Computed values

According to r2SCAN+D3(BJ)-ATM, Lu3ScN2O3 [Cm] (remark: doubtful: it includes the strain energy of another functional's geometry) has an E_form of -2.89 eV/atom.

According to r2SCAN, GaAl2BP4 [R3m] (-1.2% biaxial strain parallel to (0001)) has a theoretical direct gap Eg,dir of 1.316 eV.

At the r2SCAN+D4 level, Ca3SiO [Imma] (uniaxial strain ε = -1.2% along [010]) shows an average volume per atom of 20.4 A^3/atom. Experimentally, unstrained Ca3SiO (Pnma) has a volume of 20.98 Å³/atom (diffraction).

According to MS-PBEl, CaY2TiO6 [R3] has an E_form of -3.30 eV/atom.

According to HISS, ordered Mg0.25Zn0.75S0.5Te0.5 [C2] (uniaxial strain ε = +1.6% along [100]) has a lowest optical-branch frequency at the BZ center (negative for an imaginary mode) of 72.79 cm^-1.

According to PBEsol, AlNb4 [I4/m] (fixed AlW4 cell) has a lowest optical-branch frequency at the BZ center (negative for an imaginary mode) of 143.2 cm^-1.

At the r2SCAN+SOC level, ScZrBi [I4/mmm] shows a mean density of states in a window of roughly ±0.2 eV centred on EF of 1.004 states/eV per atom.

At the r2SCAN level, Al2InGaNSb3 [Amm2] shows a ρ of 4.655 g/cc, an average nearest-neighbor distance ⟨dNN⟩ of 2.331 Å, an a-axis lattice constant of 4.365 Å, a unit cell dimension b of 7.161 Å, a unit cell dimension c of 14.10 Å and a ⟨dNN⟩ (N site, 4-fold coordination) of 2.108 Å.

At the HSE06 level, ordered Hg0.25Zn0.75S0.25Se0.75 [P3m1] shows a ρ of 5.803 g/cc, an average nearest-neighbor distance ⟨dNN⟩ of 2.454 Å, an a-axis lattice constant of 4.051 Å, a unit cell dimension c of 13.40 Å and a ⟨dNN⟩ (Hg site, 4-fold coordination) of 2.618 Å.

At the PET-MAD-S 1.6 (machine-learned potential) level, BaZnIn3 [I-4m2] shows an average volume per atom of 27.8 A^3/atom.

At the PET-MAD-S 1.6 (machine-learned potential) level, ordered Sc0.5Al0.5N [P4/mmm] (+0.8% biaxial strain parallel to (001)) shows a lowest optical-branch frequency at the BZ center (negative for an imaginary mode) of 151.6 cm^-1.

According to SevenNet-l3i5 (machine-learned potential), Y2GeO5 [Cmc21] ((001) plane strained biaxially by +2%, remaining dimensions unchanged) has an elastic strain energy of 7.545 meV per atom and a half-trace of the in-plane stress tensor (compression negative) of 4.084 GPa.